DFT results

HSEsol run on BaSc2Se4 in Pnma finished: volume = 25.1 Å^3/atom
r²SCAN+rVV10 run on alpha-Hg3S2Cl2 in I213 finished: volume = 25.6 Å^3/atom; vs lab value: volume = 25.52 Å³/atom (diffraction)
r2SCAN meta-GGA run on cubic Al4Mg19La6 in F-43m, no. 216 finished: volume = 25.2 Å^3/atom
r²SCAN+rVV10 run on LiTlBaMgMoO4(PO4)2 in P-3 finished: volume = 12.7 Å^3/atom